Computed values

cubic sodium molybdate (Na2MoO4) (No. 227)
functional: LAK
volume per atom: 13.2 A^3/atom
lab value: volume = 13.50 Å³/atom (298 K, diffraction)

tetragonal iron ruthenium zinc germanide (Fe3RuZn2Ge2) (No. 107)
functional: DFT-LDA
remark: doubtful: it includes the strain energy of another functional's geometry
E_mix (ref. Ru2ZnGe and Fe2ZnGe, both P4/mmm): 23.78 meV per atom